Q: What does HSE06 give for Mg3Pd3In (space group R-3m)?
A: The computed E_g is 0.00 eV.

Task: estimate the HISS+SOC result for SnAu2Cd (space group Fm-3m).
Answer: computed E_g 0.00 eV

Q: What does PBEsol give for Bi2S3 (bismuth sulfide) (space group P-421c)?
A: The computed E_g is 1.01 eV.
When Bi2S3 (Pnma) is measured, the band gap is 1.3 eV (direct).

Q: What does r2SCAN-L give for ordered GeSe0.5S0.5 (space group Pmc21)?
A: The computed E_g is 1.24 eV.
In the lab, GeSe0.5S0.5 (alloy, Pnma) shows a band gap of 1.38 eV (polarised absorption and photoreflectance).

Task: estimate the B1WC result for CdHgZn2S4 (space group R3m).
Answer: computed E_g 1.58 eV

Q: What does r2SCAN0 give for ordered Zn0.5Cd0.5S0.5Se0.5 (space group Cm) (at 1 GPa)?
A: The computed E_g is 3.12 eV.
Measurements on Zn0.5Cd0.5S0.5Se0.5 (wurtzite, P63mc) find a band gap of 2.45 eV (film, 300 K, optical transmission).

Task: estimate the HSEsol result for HfNb2Si6 (space group C222).
Answer: computed E_g 0.00 eV

Q: What does r2SCAN give for ZnMg2O3 (space group Immm) (at 4 GPa)?
A: The computed E_g is 3.76 eV.

Task: estimate the HSE06 result for CsClF (space group I4/mmm).
Answer: computed E_g 4.75 eV

Q: What does WC give for NaIr2 (space group Fd-3m)?
A: The computed E_g is 0.00 eV.

Q: What does DSH give for ordered In0.5Al0.5N (space group P3m1) (+0.75% uniaxial strain along [0001])?
A: The computed E_g is 1.82 eV.
Experimentally, In0.5Al0.5N (alloy, wurtzite, P63mc) has an optical gap of 2.56 eV (film, sputtered on sapphire, degenerate n-type 10^20-10^21 cm-3, Burstein-Moss shifted).

Task: estimate the RS-DDH result for Cs2Se (cesium selenide) (space group Fdd2).
Answer: computed E_g 3.58 eV

Task: estimate the r2SCAN50 result for cubic perovskite rubidium tantalate.
Answer: computed E_g 6.59 eV

Q: What does r2SCAN+SOC give for WVNbSi6 (space group Fmm2)?
A: The computed E_g is 0.00 eV.

Q: What does HSEsol give for LuTaO4 (lutetium tantalate) (space group Cmc21)?
A: The computed E_g is 5.15 eV.

Q: What does r2SCAN give for ordered Mg0.5Hg0.5Te (space group P-4m2) (+0.5% biaxial strain in the (001) plane)?
A: The computed E_g is 0.99 eV.